Q: What does PBEsol give for SrPd2Pt2Ag (Imm2)?
A: The density of states within about 0.2 eV of the Fermi energy is 0.607 states/eV per atom.

Task: estimate the revTPSS result for Cr2Mn3Al (P4/mmm) (under biaxial strain of -1.5% in the (001) plane).
Answer: density of states within about 0.2 eV of the Fermi energy 0.609 states/eV per atom, ΔE vs. the undeformed cell 9.213 meV per atom and half-trace of the in-plane stress tensor (compression negative) -8.239 GPa

Q: What does HSE06 give for VMo (Cmm2)?
A: The density of states within about 0.2 eV of the Fermi energy is 0.689 states/eV per atom.

Task: estimate the r2SCAN+D3(BJ) result for Ag5Al3 (P4/mmm).
Answer: density of states within about 0.2 eV of the Fermi energy 0.249 states/eV per atom

Task: estimate the PBEsol result for Ca2AuB (R3m).
Answer: density of states within about 0.2 eV of the Fermi energy 0.715 states/eV per atom, mean Fermi speed 3.663 10⁵ m/s, G_VRH 11.45 GPa, E_VRH 30.35 GPa, stiffness matrix element C11 55.21 GPa and stiffness matrix element C12 15.95 GPa

Task: estimate the MS-B86bl result for AuPd5As (P4/mmm).
Answer: density of states within about 0.2 eV of the Fermi energy 0.492 states/eV per atom

Q: What does BLYP give for In5PSb4 (R3m) (+1.5% biaxial strain in the (0001) plane)?
A: The density of states within about 0.2 eV of the Fermi energy is 0.085 states/eV per atom, the ΔE vs. the undeformed cell is 3.536 meV per atom and the half-trace of the in-plane stress tensor (compression negative) is 0.979 GPa.

Q: What does HSE06 give for MoCo2 (Cmcm) (pressure: 20 GPa)?
A: The density of states within about 0.2 eV of the Fermi energy is 0.554 states/eV per atom.

Q: What does PBEsol give for CaGe (Cmcm) (on the lattice of CaSn)?
A: The density of states within about 0.2 eV of the Fermi energy is 0.450 states/eV per atom and the mean Fermi speed is 4.757 10⁵ m/s.

Task: estimate the SCAN result for HfNbCN (Pmma).
Answer: density of states within about 0.2 eV of the Fermi energy 0.289 states/eV per atom

Task: estimate the SCAN result for hexagonal diamond Sn (P63/mmc) (-1% biaxial strain in the (0001) plane).
Answer: density of states within about 0.2 eV of the Fermi energy 0.056 states/eV per atom

Task: estimate the rVV10 result for Hf3S2Se3Te (P3m1).
Answer: density of states within about 0.2 eV of the Fermi energy 0.209 states/eV per atom

Task: estimate the r2SCAN result for Hf4RhZn (P4/mmm) (+1% biaxial strain in the (001) plane).
Answer: density of states within about 0.2 eV of the Fermi energy 0.563 states/eV per atom, ΔE vs. the undeformed cell 2.235 meV per atom and half-trace of the in-plane stress tensor (compression negative) 1.940 GPa

Q: What does r2SCAN+SOC give for W2IrNi (Pmm2) (+1.5% strain applied along the [100] axis)?
A: The density of states within about 0.2 eV of the Fermi energy is 0.627 states/eV per atom, the mean Fermi speed is 4.182 10⁵ m/s, the ΔE vs. the undeformed cell is 4.524 meV per atom and the axial stress under uniaxial loading (tensile positive) is 6.760 GPa.

Q: What does PBEsol give for Pd2PtSn (P4/mmm) (under biaxial strain of -3% in the (001) plane) (remark: doubtful: the average over energy may be far from the value at the Fermi level itself, and can even change the other way)?
A: The density of states within about 0.2 eV of the Fermi energy is 0.293 states/eV per atom.

Q: What does r2SCAN give for LaCoGe3 (I4mm)?
A: The density of states within about 0.2 eV of the Fermi energy is 0.355 states/eV per atom, the direction-averaged Drude plasma frequency is 3.510 eV, the unscreened plasma energy in the basal plane is 3.415 eV, the ħω_p,c is 3.691 eV, the product of resistivity and electron mean free path, averaged over directions is 20.77 10⁻¹⁶ Ω m² and the resistivity–mean free path product in the basal plane is 23.04 10⁻¹⁶ Ω m².

Q: What does HSE12 give for Zr3SiSe (Cmcm)?
A: The density of states within about 0.2 eV of the Fermi energy is 0.243 states/eV per atom.

Q: What does HSE06 give for Zr2P2O (C2/m)?
A: The density of states within about 0.2 eV of the Fermi energy is 0.105 states/eV per atom.

Q: What does r2SCAN give for Cr3Ge (Pm-3n) (under biaxial strain of -4.5% in the (111) plane)?
A: The density of states within about 0.2 eV of the Fermi energy is 0.703 states/eV per atom, the ΔE vs. the undeformed cell is 78.34 meV per atom and the half-trace of the in-plane stress tensor (compression negative) is -25.30 GPa.

Q: What does r2SCAN+rVV10 give for Ti2Ni2GeSi (P4mm)?
A: The density of states within about 0.2 eV of the Fermi energy is 0.479 states/eV per atom.

Task: estimate the LDA result for V4GaGeC2 (P-6m2).
Answer: density of states within about 0.2 eV of the Fermi energy 0.567 states/eV per atom

Task: estimate the rMS-RPBEl result for triiron silicide (Fm-3m) (-2.4% strain applied along the [110] axis).
Answer: density of states within about 0.2 eV of the Fermi energy 0.750 states/eV per atom, mean Fermi speed 2.757 10⁵ m/s, spin polarization near the Fermi level -9.88 %, maximum site-projected spin moment 2.533 μB, ΔE vs. the undeformed cell 6.118 meV per atom and axial stress under uniaxial loading (tensile positive) -5.912 GPa
Measurements on unstrained Fe3Si (DO3 ordered, Fm-3m) find an ordered moment of 1.35 μB (for Fe, polarized neutron diffraction).

Task: estimate the r2SCAN result for TiPtAl2 (P4/mmm).
Answer: density of states within about 0.2 eV of the Fermi energy 0.473 states/eV per atom, mean Fermi speed 5.058 10⁵ m/s, G_VRH 80.10 GPa, E_VRH 206.4 GPa, stiffness matrix element C11 257.4 GPa and stiffness matrix element C12 120.5 GPa

Q: What does PBEsol give for Nb3W5 (Im-3m)?
A: The density of states within about 0.2 eV of the Fermi energy is 0.442 states/eV per atom, the G_VRH is 113.0 GPa, the E_VRH is 297.2 GPa, the stiffness matrix element C11 is 450.0 GPa, the stiffness matrix element C12 is 177.0 GPa and the stiffness matrix element C44 is 99.59 GPa.

Q: What does BLYP give for Ta2CN (Cmc21)?
A: The density of states within about 0.2 eV of the Fermi energy is 0.552 states/eV per atom.

Task: estimate the optB88-vdW result for HfAg2 (P4/nmm) (remark: doubtful).
Answer: density of states within about 0.2 eV of the Fermi energy 0.273 states/eV per atom

Task: estimate the M11-L result for LaCoAl5 (P4/mmm) (pressure: 1.5 GPa).
Answer: density of states within about 0.2 eV of the Fermi energy 0.267 states/eV per atom

Task: estimate the HSEsol result for BaZn3Al4 (P4/mmm) (same cell size and shape as CaZn3Al4).
Answer: density of states within about 0.2 eV of the Fermi energy 0.298 states/eV per atom

Task: estimate the r2SCAN result for dihafnium silicide (I4/mcm).
Answer: density of states within about 0.2 eV of the Fermi energy 0.365 states/eV per atom

Task: estimate the HISS result for SrMgAl4 (P6/mmm) (+2% strain applied along the [11-20] axis).
Answer: density of states within about 0.2 eV of the Fermi energy 0.379 states/eV per atom

Q: What does LDA give for Au3Si (I4/mcm)?
A: The density of states within about 0.2 eV of the Fermi energy is 0.451 states/eV per atom.

Task: estimate the SG4 result for GeSi3 (R-3) (-0.5% strain applied along the [0001] axis).
Answer: density of states within about 0.2 eV of the Fermi energy 0.151 states/eV per atom, ΔE vs. the undeformed cell 0.231 meV per atom and axial stress under uniaxial loading (tensile positive) -0.714 GPa